Computed values

Compound & Space group & System & measured & Method & Result \\
\hline
quartz (SiO2) & P3121, trigonal & - & - & non-SCC DFTB (tight binding) & lowest optical phonon frequency at Γ (imaginary shown as negative) 110.7 cm^-1 \\
Pb2ZrTiO6 & P4mm & +0.8% biaxial strain in the (001) plane & - & SevenNet-l3i5 (machine-learned potential) & total energy per atom referenced to zero strain 0.485 meV atom⁻¹; avg. in-plane stress (+ = tension) 0.720 GPa \\
LaRhGa3 & I4mm, tetragonal & - & - & PET-OMat-S (machine-learned potential) & average volume per atom 20.2 Å^3/atom \\
Au2Al2Se3Te & C2, monoclinic & - & - & DFT (PBE) & formation energy from the elements -0.44 eV/atom \\
D019 Fe3Ge & P63/mmc, hexagonal & - & a = 5.19, c = 4.22 Å (hexagonal D0_19 (ε)) & DFT (PBE) & ρ 8.222 g cm⁻³; mean NN distance 2.523 Å; a-axis length 5.147 Å; lattice parameter c 4.228 Å; average distance from the Fe site to its 12 nearest neighbors 2.575 Å \\
TaVO5 & P2/m, monoclinic & on the lattice of TaNbO5 & - & DFT (r2SCAN) & mean NN distance 1.792 Å; average distance from the V site to its 5 nearest neighbors 1.831 Å \\
Fe2PtNi9 & P4/mmm, tetragonal & +1% biaxial strain in the (001) plane & - & vdW-DF-C09 & total magnetic moment per atom 0.93 μB per atom \\
SnGeSb4Se8 & Cm & -1.5% biaxial strain in the (010) plane & - & DFT (PBEsol) & a-axis length 12.57 Å; cell length b 5.689 Å; lattice parameter c 11.29 Å; ρ 5.944 g cm⁻³; mean NN distance 2.673 Å; shortest bond length from Sb to its first coordination sphere 2.632 Å \\
TiO2-II & Pbcn, orthorhombic & +2% biaxial strain in the (100) plane & unstrained TiO2 (anatase, I41/amd): hole mass 0.8 m_e & DFT-LDA & directional harmonic mean hole mass ⟨1/m_h*⟩⁻¹ 0.977 m_0; total energy per atom referenced to zero strain 7.363 meV atom⁻¹; avg. in-plane stress (+ = tension) 6.171 GPa \\
Ti6SnSb & P-6m2, hexagonal & at 7.5 GPa & - & DFT-LDA & average volume per atom 16.1 Å^3/atom \\
BaPbTi2O6 & Amm2 & - & - & rSCAN & calculated E_gap 2.81 eV \\
Al2SbAs & P-4m2, tetragonal & - & - & DFT (PBEsol) & calculated direct gap E_g,dir 0.619 eV \\
HfNbSi2 & Immm, orthorhombic & - & - & DFT (r2SCAN) & density of electronic states g(E) within roughly 0.2 eV on either side of the Fermi level 0.378 states/eV per atom; mean Fermi speed 6.525 10⁵ m/s \\
Ru2CoSn & P42/mmc, tetragonal & - & - & DFT (PBEsol) & average volume per atom 14.2 Å^3/atom \\
Mg3Ti2O7 & Cmc21, orthorhombic & +2.4% biaxial strain in the (001) plane & - & DFT (PBEsol) & average volume per atom 10.4 Å^3/atom \\
ZrCl4 & P2/c, monoclinic & - & volume 27.82 Å³/atom (diffraction) & DFT-LDA & average volume per atom 24.8 Å^3/atom \\